{"compound": "ScSb3Se4Te2", "space_group": "Cm, no. 8", "method": "r2SCAN+rVV10", "calculated smallest direct gap [eV]": 0.860}
{"compound": "Ta2SrO6", "space_group": "C2/m, no. 12", "system": "biaxially strained by +1.5% in the (100) plane, cell otherwise fixed", "method": "PBEsol", "hole mass (harmonic mean over directions) [m_e]": 1.223, "energy relative to the unstrained cell [meV/atom]": 4.325, "mean in-plane stress, positive in tension [GPa]": 3.416}
{"compound": "η-AuSn4", "space_group": "Ccce", "system": "+2% biaxial strain in the (001) plane", "method": "r²SCAN", "volume [Å³ per atom]": 26.1, "measured": "unstrained AuSn4 (Aea2): volume = 24.84 Å³/atom (diffraction)"}
{"compound": "AlGa2B2As5", "space_group": "Cm, no. 8", "system": "Cm ordered phase, 50% dissimilar pairs", "method": "LDA", "remark": "doubtful: it includes the strain energy of another functional's geometry", "formation energy [eV per atom]": -0.09}
{"compound": "orthorhombic tridymite (SiO2)", "space_group": "C2221, no. 20", "system": "uniaxial strain ∥ [100]: -2%", "method": "Tersoff (force field)", "volume [Å³ per atom]": 15.5, "measured": "unstrained SiO2 (C2221): volume = 15.08 Å³/atom (diffraction)"}
{"compound": "In3Al4As4P3", "space_group": "R3m", "method": "SevenNet-0 (machine-learned potential)", "volume [Å³ per atom]": 24.7}
{"compound": "anatase-type SnO2", "space_group": "I41/amd", "method": "HSE06", "calculated band gap [eV]": 3.47, "measured": "SnO2 (phase not stated): band gap = 3.5 eV (approximate value, undoped n-type)"}
{"compound": "AgCo7", "space_group": "P-6m2, no. 187", "method": "BEEF-vdW", "remark": "doubtful: it includes the strain energy of another functional's geometry", "formation energy [eV per atom]": 0.21}
{"compound": "ZrTe", "space_group": "P63mc", "method": "LMBJ", "remark": "doubtful: the gap is so narrow that the bands may be crossed or inverted", "calculated band gap [eV]": 0.06}
{"compound": "ScCaNaF6", "space_group": "P3, no. 143", "method": "r²SCAN", "volume [Å³ per atom]": 11.2}
{"compound": "Pt2VS6", "space_group": "R-3, no. 148", "system": "alternating spin-up and spin-down (10-11) planes", "method": "r2SCAN+rVV10", "remark": "doubtful: the cells may differ in a second way, such as a distortion that only some of them made, so their differences needn't come from the stated change", "energy relative to the ferromagnetic start [meV per V atom]": -44.76}
{"compound": "Co3Ni3Ru2", "space_group": "Pmmm", "method": "PET-OMat-S (machine-learned potential)", "shear modulus (Hill average) [GPa]": 95.58, "Young's modulus (Hill average) [GPa]": 243.9, "Poisson's ratio (Hill average)": 0.276, "longitudinal speed of sound in a polycrystal [km/s]": 5.565, "transverse speed of sound in a polycrystal [km/s]": 3.096, "elastic Debye temperature [K]": 454.1}
{"compound": "TiMn2S4", "space_group": "Cm, no. 8", "method": "SOGGA", "remark": "doubtful: it includes the strain energy of another functional's geometry", "formation energy [eV per atom]": -0.80}
{"compound": "GaMgSiN3", "space_group": "Cc, no. 9", "system": "(001) in-plane biaxial strain of +1%", "method": "PBEsol", "volume [Å³ per atom]": 11.0}
{"compound": "Cd2Mg2SSe2Te", "space_group": "Amm2, no. 38", "method": "r²SCAN", "volume [Å³ per atom]": 28.2}
{"compound": "InCdPdPt", "space_group": "Pmmm, no. 47", "method": "PBEsol", "volume [Å³ per atom]": 16.9}
{"compound": "cubic VSrO3", "system": "applied [110]–[001] shear of +4.5%", "method": "HSE06", "largest spin moment on one atom [μB]": 0.849}
{"compound": "Y3P2", "space_group": "R-3m, no. 166", "method": "r²SCAN", "density of states within about 0.2 eV of the Fermi level [states/eV per atom]": 0.700}
{"compound": "CuPt5P", "space_group": "P4/mmm, no. 123", "system": "biaxially strained by +1.5% in the (001) plane, cell otherwise fixed", "method": "r²SCAN", "mean distance to the nearest neighbour [Å]": 2.544, "shortest distance from Cu to its first shell of neighbours [Å]": 2.779, "longest distance from Cu to its first shell of neighbours [Å]": 2.809}
{"compound": "U2Ir2In", "space_group": "P4/mbm", "method": "PBEsol", "formation energy [eV per atom]": -0.34}
{"compound": "SnTa2O6", "space_group": "C2/c, no. 15", "system": "biaxially strained by -4.5% in the (010) plane, cell otherwise fixed", "method": "HSE06", "calculated band gap [eV]": 2.68}
{"compound": "LiC2S2", "space_group": "C2/m, no. 12", "method": "HSE06", "remark": "doubtful", "mean electron effective mass [electron masses]": 0.77}
{"compound": "C16H22Br6F2Sb2Sn", "space_group": "P-1, no. 2", "method": "r2SCAN+D3(BJ)", "bulk modulus [GPa]": 9}
{"compound": "Bi2Ca5O2", "space_group": "P4/mmm, no. 123", "method": "MS2", "onset of strong absorption (10 per μm) [eV]": 1.554, "reflectance at 589 nm [%]": 32.34, "refractive index at 589 nm": 3.329, "extinction coefficient at 589 nm": 0.970, "refractive index at 193 nm": 1.214, "extinction coefficient at 193 nm": 1.679}